First-principles data

CsRbAg2Se2 (space group P4mm); DD-RSH-CAM; calculated E_gap 2.1 eV
MgO (space group P6₃mc, No. 186), with the lattice vectors of ZnO; PBEsol; calculated E_gap 3.6 eV [expt.: unstrained MgO (NaCl type, Fm-3m): band gap = 8.0 eV]
Fe₃Cu₄Ga (space group P4/mmm, No. 123); optB86b-vdW+SOC; calculated E_gap 0.0 eV
ScTiPtGa (space group P4mm, No. 99); PBEsol; calculated E_gap 0.0 eV
Li3Ti3Ir3SnSi2 (space group Imm2), +2.25% biaxial strain in the (100) plane, other dimensions held; PBEsol; calculated E_gap 0.9 eV
Cs₃ZnF₆ (space group P1̄, No. 2); HSE06; calculated E_gap 0.0 eV
BN (space group P6̄m2, No. 187), under uniaxial strain of -4.5% in the [11̄00] direction, other dimensions fixed; r2SCANh; calculated E_gap 5.7 eV [expt.: unstrained BN (P-6m2): optical gap = 6.04 eV (deep-UV cryogenic micro-photoluminescence of the exciton)]
Ta₂CAs (space group R3m, No. 160); HSE06; calculated E_gap 0.0 eV
Zr2TaC2 (space group C2/c); PBEsol; calculated E_gap 0.0 eV
TiAl3 (space group P63/mmc); BEEF-vdW; calculated E_gap 0.0 eV [expt.: TiAl3 (phase not stated): band gap = 0 eV (metallic, no gap)]
ordered In₂Si₁.₅Ge₀.₅O₇ (space group Pm, No. 6); LDA; calculated E_gap 2.0 eV
pyrochlore Lu2Ti2O7 (space group Fd-3m), -0.5% uniaxial strain along [001]; LDA; calculated E_gap 2.5 eV
CuGeSbTe (space group R3m, No. 160), shear strain of +1.2% between the [0001] and [112̄0] directions; HISS; calculated E_gap 0.0 eV
NaCuSe (space group Cmcm, No. 63), at 8 gigapascals; DD-PBE0; calculated E_gap 2.2 eV
Au₃VSe₄ (space group P4̄3m, No. 215), (110) biaxial strain, ε = +0.75%; r2SCAN+rVV10; calculated E_gap 0.7 eV
CdZn5Se2Te4 (space group P3m1); HSE06; calculated E_gap 1.6 eV